Crystal, Space group, experiment, Method, Result
monoclinic technetium dioxide, No. 14, -, r²SCAN, calculated direct gap E_g^dir 0.54 eV
trigonal cesium bismuth bromide, No. 164, static permittivity = 11.75 (single crystal), r2SCAN+rVV10, static relative permittivity 9.5